[r²SCANh] CaMnO3 (Pnma): enthalpy of formation = -2.56 eV atom⁻¹ [lab value: formation enthalpy -1238 kJ/mol (powder)]